## rhombohedral Ag2 Cl6 Zr1 [R-3]
DFT (LDA) results
remark: doubtful: it includes the strain energy of another functional's geometry
E_form: -1.34 eV/atom

## monoclinic As4 B2 In3 Sb1 [Cm]
BEEF-vdW results
remark: doubtful: it includes the strain energy of another functional's geometry
E_form: 0.13 eV/atom

## CdSn4Se5 [I4/m]
DFT-r2SCAN results
E_form: -0.45 eV/atom

## Rb2Se5 [C2/m]
DFT-PBEsol results
E_form: -0.60 eV/atom

## Zr5N4 [R-3m]
PET-MAD-S 1.6 (machine-learned potential) results
E_form: -1.74 eV/atom

## WIr2 [C2/m]
MACE-MPA-0 (machine-learned potential) results
E_form: -0.26 eV/atom

## rhombohedral Pb4 Se3 Te2 Zn1 [R-3m]
mBEEF results
remark: doubtful: it includes the strain energy of another functional's geometry
E_form: -0.39 eV/atom

## Sr2Bi2O7 [C2/m]
WC results
remark: doubtful: it includes the strain energy of another functional's geometry
E_form: -1.60 eV/atom

## orthorhombic Ag1 Ca1 La1 S1 Se2 [Cmcm]
DFT-PBEsol results
E_form: -1.54 eV/atom

## trigonal Hf1 S3 Sn1 Te1 [P3m1]
DFT (LDA) results
E_form: -0.94 eV/atom

## C6H28N6S6Si2 [P-1]
mBEEF results
remark: doubtful: it includes the strain energy of another functional's geometry
E_form: -0.32 eV/atom

## Sr2Si3O8 [C2/m]
vdW-DF results
remark: doubtful: it includes the strain energy of another functional's geometry
E_form: -2.81 eV/atom

## orthorhombic Ge1 S1 Se1 Sn1 [Pmmn]
MS0 results
E_form: -0.22 eV/atom

## W2S3Se [P3m1]
vdW-DF2 results
E_form: -0.74 eV/atom

## trigonal Al3 Pt2 [P-3m1]
SevenNet-0 (machine-learned potential) results
E_form: -0.99 eV/atom
lab value: formation enthalpy = -475 kJ/mol, or -0.9846 eV/atom (quoted from the de Boer and Pretorius compilations)

## CuZnGaO3 [P3m1]
optB88-vdW results
remark: doubtful: it includes the strain energy of another functional's geometry
E_form: -1.35 eV/atom

## RhNi3Ag4 [R3m]
PET-OMat-S (machine-learned potential) results
E_form: 0.23 eV/atom

## monoclinic Hg1 Se6 Sn5 [C2/m]
DFT-r2SCAN results
E_form: -0.36 eV/atom

## monoclinic Al2 As1 Ga1 In1 N3 [Pm]
PET-OMat-S (machine-learned potential) results
E_form: -0.53 eV/atom

## Li2MoSe4 [Fd-3m]
DFT-r2SCAN results
E_form: -0.75 eV/atom

## In6TeSe2S3 [P3m1]
DFT-r2SCAN results
remark: doubtful: it includes the strain energy of another functional's geometry
E_form: -0.63 eV/atom

## monoclinic C4 Ge1 Si3 [Cm], Cm atomic arrangement with 42% mixed pairs
DFT-PBEsol results
E_form: -0.10 eV/atom

## tetragonal In2 O8 Zn5 [I-4m2]
GAM results
remark: doubtful: it includes the strain energy of another functional's geometry
E_form: -1.19 eV/atom

## cubic S3 W1 [Pm-3m]
PET-OMat-S (machine-learned potential) results
E_form: 0.00 eV/atom

## Ga3B3As4Sb2 [P3m1]
PET-MAD-S 1.6 (machine-learned potential) results
E_form: 0.05 eV/atom

## trigonal Hf1 S2 Se4 Zr2 [P3m1]
vdW-DF2 results
E_form: -1.51 eV/atom

## monoclinic Ag1 Cu3 S8 Si2 Zn2 [C2]
DFT-HSE06 results
E_form: -0.65 eV/atom

## NbCoPb [P-62m]
SevenNet-0 (machine-learned potential) results
E_form: 0.23 eV/atom

## rhombohedral Ga4 In3 N7 [R3m]
DFT-r2SCAN results
E_form: 0.00 eV/atom

## cubic C1 Lu3 Tl1 [Pm-3m]
DFT (LDA) results
E_form: -0.58 eV/atom

## orthorhombic Al1 V4 [Fmmm]
DFT-r2SCAN results
E_form: -0.10 eV/atom

## LaPt4Ag [F-43m]
DFT-HSE06 results
E_form: -0.85 eV/atom